crystal & space group & system & theory & remark & result & experimental value \\
\hline
In$_3$AlS$_6$ & No. 8 & - & r2SCAN+D3(BJ) & - & min. In–1NN distance 2.472 Å; longest In bond length in the first coordination shell 2.740 Å & - \\
Mg3Ca & P63/mmc & - & DFT (r2SCAN) & - & electronic DOS in a window of about ±0.2 eV centered on the Fermi energy 0.563 states/eV per atom & - \\
CsKRb2Mg4Bi4 & I4mm & - & hybrid DFT (HSE06) & - & V/N 36 Å^3/atom & - \\
ZrRuNiMg & No. 216 & - & hybrid DFT (HSE06) & without LO-TO splitting & ω$_{max}$(Γ) 307 cm⁻¹ & - \\
Pb2ZnS3 & Cmcm & on the lattice of Pb2CdS3 & TPSSh & - & theoretical electronic band gap 1.1 eV & - \\
Rb$_2$KTlI$_4$ & No. 10 & +2.4% axial strain in the [100] direction & DFT (PBEsol) & - & strain energy 0.815 meV/atom; σ (uniaxial, tension positive) 0.248 GPa & - \\
K2Ca2SbBi & P4mm & - & DFT (PBEsol) & - & effective mass of electrons 0.20 m_0 & - \\
InGa$_2$N$_2$As & No. 156 & +3.6% (10-10) biaxial strain, out-of-plane dimension fixed & DFT (r2SCAN) & - & theoretical electronic band gap 0.0 eV & - \\
InGa$_5$As$_3$Sb$_3$ & No. 156 & - & PET-MAD-S 1.6 (machine-learned potential) & - & bulk modulus B 55 GPa & - \\
NiAgIn$_2$ & No. 164 & - & PET-OMat-S (machine-learned potential) & - & V/N 21 Å^3/atom & - \\
Nb$_5$Ir & No. 65 & - & PET-OMat-S (machine-learned potential) & - & lowest zone-center optical phonon frequency (negative if imaginary) 130.2 cm⁻¹ & - \\
Ca2Y2AgAuTe6 & Amm2 & +1% biaxial strain in the (001) plane & hybrid DFT (HSE06) & - & theoretical electronic band gap 1.4 eV & - \\
Ge$_2$N$_2$O & No. 36 & -2% axial strain in the [010] direction & HISS & - & theoretical minimum direct band gap 5.563 eV & - \\
Ba$_2$IrO$_4$ & No. 139 & +0.5% (110) biaxial strain & hybrid DFT (HSE06) & - & lowest zone-center optical phonon frequency (negative if imaginary) 92.01 cm⁻¹ & - \\
Ag & Fm-3m & +3% biaxial strain in the (111) plane, other dimensions held & optB88-vdW & - & electronic DOS in a window of about ±0.2 eV centered on the Fermi energy 0.277 states/eV per atom; mean Fermi speed 14.17 10⁵ m/s; orientationally averaged unscreened plasma frequency 8.935 eV; intraband plasma frequency ω$_p$ (E ∥ ab) 8.903 eV; intraband plasma energy for polarisation parallel to the c axis 9.000 eV; ⟨ρλ⟩ (orientational average) 8.978 10⁻¹⁶ Ω m² & unstrained Ag (Fm-3m): plasma energy 9.1 eV (Drude, interband term separate), plasma energy 9.01 eV, plasma energy 9.01 eV (Drude fit by eye to infrared optical constants) \\
Ti$_3$Zn$_6$Si$_2$Ge & No. 12 & - & BEEF-vdW & - & heat of formation -0.3 eV atom⁻¹ & - \\
MgNi2Al & P4/mmm & - & AM05 & - & V/N 13 Å^3/atom & - \\
LaRhAsO & No. 129 & - & DFT (PBEsol) & - & electronic DOS in a window of about ±0.2 eV centered on the Fermi energy 0.526 states/eV per atom; G$_H$ 48.27 GPa; modulus of elasticity (Hill average) 125.1 GPa; C$_{11}$ 193.6 GPa; C$_{12}$ 66.63 GPa; C$_{13}$ 76.00 GPa & - \\
Ti$_3$In & No. 139 & - & PET-OMat-S (machine-learned potential) & - & heat of formation -0.1 eV atom⁻¹ & - \\
Pt$_2$B & No. 58 & - & HISS & - & electronic DOS in a window of about ±0.2 eV centered on the Fermi energy 0.170 states/eV per atom & - \\
RuRh$_3$ & No. 221 & - & DFT (r2SCAN) & - & ρ 12.41 g/cc; average nearest-neighbour interatomic distance 2.686 Å; a 3.799 Å; average distance d$_{avg}$ from Rh to the 12 nearest atoms 2.686 Å; average distance d$_{avg}$ from Ru to the 12 nearest atoms 2.686 Å & - \\
TiRuNiAl & F-43m & - & PET-OMat-S (machine-learned potential) & - & bulk modulus B 185 GPa & - \\
LiCuGa$_2$O$_4$ & No. 187 & - & RPA@r2SCAN & - & heat of formation -1.8 eV atom⁻¹ & - \\
HfZrAsP & No. 160 & - & PET-OMat-S (machine-learned potential) & - & heat of formation -1.2 eV atom⁻¹ & - \\
AlNbO$_4$ & No. 13 & - & ωB97X & - & theoretical minimum direct band gap 10.02 eV & - \\
SiC & No. 136 & -1.6% (001) biaxial strain & MACE-MPA-0 (machine-learned potential) & - & V/N 11 Å^3/atom & unstrained SiC (R3m): volume 10.33 Å³/atom (diffraction) \\
V2Se3 & R-3c & - & DFT (r2SCAN) & not the ground state; doubtful & V/N 18 Å^3/atom & - \\
TiNbRu$_3$Al & No. 38 & - & DFT (PBEsol) & - & bulk modulus B 240 GPa & - \\
LuAu$_4$Sn & No. 191 & - & r2SCAN+SOC & - & V/N 20 Å^3/atom & - \\
BaLaCu$_2$Ge$_2$ & No. 164 & - & DFT (LDA) & - & heat of formation -0.5 eV atom⁻¹ & - \\
Na2BaSrSb2 & P-4m2 & - & DFT (PBEsol) & - & heat of formation -0.8 eV atom⁻¹ & - \\
ZnFeSb & No. 129 & lattice fixed to that of CuFeSb & PBEsol+SOC & - & total magnetic moment per atom 0.7 μB per atom & - \\